## hexagonal WS₂ [P6₃/mmc], +3.6% biaxial strain in the (0001) plane
GFN1-xTB (tight binding) results
electron band mass: 0.53 mₑ

## orthorhombic SnSi₂O₆ [C222]
DFT-LDA results
d_max from O to its first coordination shell: 1.605 Å

## trigonal ordered InP₀.₂₅As₀.₇₅ [P3m1]
DFT-LDA results
remark: doubtful: it includes the strain energy of another functional's geometry
E_f: -0.16 eV per atom

## CoNi4Pd5 [P-6m2]
DFT (PBEsol) results
density ρ: 10.76 g/cm3
mean distance to the closest neighbouring atom: 2.588 Å
unit cell dimension a: 2.653 Å
average distance from the Pd site to its 12 nearest neighbors: 2.623 Å

## monoclinic CoNiAl₂ [Pm]
PET-OMat-S (machine-learned potential) results
min. optical phonon freq. at Γ (imag. as negative): 81.19 1/cm

## CaCu5-type LaCo5 [P6/mmm]
DFT (PBEsol) results
near-Fermi-level density of states (DOS, window half-width ≈ 0.2 eV): 1.588 states/eV per atom
spin polarization around the Fermi energy: -79.88 %
highest spin moment of any atom: 1.449 Bohr magnetons
measured: ordered moment 1.76 μB (for Co, 293 K, time-of-flight neutron powder diffraction)

## rhombohedral Cs₆OCl₄ [R-3c], +1.6% uniaxial strain along [11-20]
DFT (PBEsol) results
total energy per atom referenced to zero strain: 0.486 meV atom⁻¹
σ (uniaxial, tension positive): 0.260 GPa

## tetragonal Mg₃S₂Se [I4/mmm]
PET-OMat-S (machine-learned potential) results
remark: without LO-TO splitting
maximum zone-center phonon frequency (no LO-TO splitting): 270 1/cm

## PbRuSe4 [Cmmm]
AM05 results
remark: doubtful: it includes the strain energy of another functional's geometry
E_f: 0.09 eV per atom

## rock-salt RbCl, at 1 GPa
PBE0 results
computed bandgap: 7.17 eV
measured: RbCl (Fm-3m) at ambient pressure: band gap 8.5 eV

## TaVCSi [R3m], at 10 GPa
DFT (PBE) results
volume: 12.4 Å³/atom

## orthorhombic ordered Hf₀.₅Ti₀.₅O₂ [Pmmn], at 15 GPa
DFT (PBE) results
computed bandgap: 2.30 eV
measured: Hf0.5Ti0.5O2 (orthorhombic, Pbcn): optical gap 3.42 eV (nanostructure, nanocrystalline sputtered film, allowed indirect transition, optical transmission)